Calculated properties

Formula & Symmetry & System & Method & Remark & Result & observed \\
\hline
lithium tetrachlorozincate & I4$_1$/amd, #141 & Se substituting for Cl (Se$_\text{Cl}$), 1 out of 16 & PBE0 & - & calculated gap between filled and empty levels 0.000 eV & - \\
2H-molybdenum disulfide & - & neutral Mo vacancy defect (Vac$_\text{Mo}$), supercell of 24 atoms & r2SCAN meta-GGA & doubtful & net spin moment of the cell 1.91 μB; largest spin moment on one atom 0.233 μB & - \\
boron nitride & P$\bar{6}$m2, #187 & isolated sheet, number of layers: 3 & r2SCAN+rVV10 & - & ionization potential 6.02 eV & - \\
Hf$_2$TiC$_2$N & I4mm, #107 & neutral Hf vacancy defect (Vac$_\text{Hf}$) (next to 5 C and 1 N), relative to the pure elements, supercell of 30 atoms & r2SCAN meta-GGA & - & defect formation energy 7.53 eV & - \\
CrV$_3$O$_4$Br$_4$ & - & isolated sheet & DFT (PBE) & - & density of states within about 0.4 eV of the Fermi level 0.628 states/eV per atom; spin polarisation near the Fermi level 99.92 %; largest spin moment on one atom 2.532 μB & - \\
FeGa3 & P42/mnm & Cu substituting for Fe, 12.5% Cu & DFT-LDA & doubtful: the moment doesn't fit the electron count, so bands are partly filled on this k-mesh & net spin moment of the cell 0.715 μB; largest spin moment on one atom 0.257 μB & - \\
cubic rubidium telluride & - & Se substituting for Te (Se$_\text{Te}$), 1 out of 8 & PW91 & - & calculated widest gap near the Fermi level 1.933 eV; calculated gap between filled and empty levels 1.933 eV & undoped Rb2Te (phase not stated): band gap = 3.3 eV \\
AgIr3 & Pm-3m & - & DFT (PBE) & - & density of states within about 0.4 eV of the Fermi level 1.484 states/eV per atom; Drude plasma energy (mean over directions) 6.176 eV; resistivity times mean free path, ρλ (mean over directions) 5.066 10⁻¹⁶ Ω m²; energy of mixing from Ir and Ag in the Fm-3m structure 472.0 meV/atom & - \\
Cu$_2$Zn intermetallic & I4/mmm, #139 & neutral interstitial O atom (O$_\text{i}$), relative to the pure elements, supercell of 27 atoms & DFT-LDA & doubtful: it includes the strain energy of another functional's geometry & defect formation energy -0.79 eV & - \\
Ge$_4$H & - & isolated sheet, Cl substituted for the outermost H atoms & WC & - & ionization potential 5.52 eV & - \\
ZrSSe & P3m1, #156 & - & HSE06@PBE & - & calculated band gap 1.29 eV & ZrSSe (alloy, P-3m1): band gap = 1.32 eV (optical absorption) \\
Ga4PN3 & P-43m & - & optB88-vdW & - & energy of mixing from GaN and GaP in the F-43m structure 193.8 meV/atom & - \\
titanium tantalum niobium carbide TiTaNbC$_3$ & P3m1, #156 & neutral Ti-on-Nb antisite defect (Ti$_\text{Nb}$), relative to the pure elements, supercell of 24 atoms & DFT (PBEsol) & - & defect formation energy -0.67 eV & - \\
cuprite-type silver oxide(111) surface & - & 11.1 Å slab & HSE06 hybrid DFT & - & calculated smallest direct gap 1.408 eV & bulk Ag2O (Pn-3m): band gap = 1.2 eV \\
ordered Sn$_{0.5}$Ge$_{0.5}$O$_2$(100) surface & I$\bar{4}$m2, #119 & 3.9 Å slab & rigid-ion Morse (force field) & - & surface energy 1.67 J/m² & - \\
WCoBa2O6 & Fm-3m & - & DFT (PBEsol) & doubtful & density of states within about 0.4 eV of the Fermi level 0.320 states/eV per atom; spin polarisation near the Fermi level -94.52 % & - \\
RuPt$_4$ intermetallic & - & thin film exposing the (001) face, slab thickness ca. 14 Å, Miller indices {110} referred to the underlying cubic lattice & PBEsol+SOC & - & work function 4.93 eV & - \\
Ti2CoNiSi2 & P21/m & - & DFT (PBE) & - & density 5.681 g/cm³; mean distance to the nearest neighbour 2.391 Å; lattice constant a 6.142 Å; lattice constant b 3.676 Å; lattice constant c 6.979 Å; β of the conventional cell 90.67 ° & - \\
SnGaInCd$_3$O$_8$ & Cm, #8 & - & DFT-LDA & - & energy of mixing from Cd3Ga2SnO8 and Cd3In2SnO8 in the Cm structure -13.96 meV/atom & - \\
hafnium tin oxide HfSn$_3$O$_8$ & Pmmm, #47 & Ga substituting for Sn (Ga$_\text{Sn}$) (site 2 of 3), 1 out of 6 & DFT (PBE) & - & net spin moment of the cell 0.915 μB; largest spin moment on one atom 0.137 μB & - \\
Al$_2$Cu intermetallic & P$\bar{3}$m1, #164 & Pd substituting for Cu (Pd$_\text{Cu}$), 1 out of 9 & PET-OMat-S (machine-learned potential) & - & substitution energy -1.33 eV & - \\
ordered Mg$_{0.25}$Zn$_{0.75}$O & Pm$\bar{3}$m, #221 & - & PBE0 & doubtful: it includes the strain energy of another functional's geometry & energy of mixing from MgO and ZnO in the Fm-3m structure -3.155 meV/atom & - \\
MgBe3O4 & P3m1 & - & DFT-LDA & - & mean electronic relative permittivity 3.136 & - \\
In3GaO6 & R3 & - & DFT (PBE) & - & highest zone-centre vibration of the computed cell 583.9 cm⁻¹; energy of mixing from In2O3 and Ga2O3 in the R-3c structure 19.52 meV/atom & - \\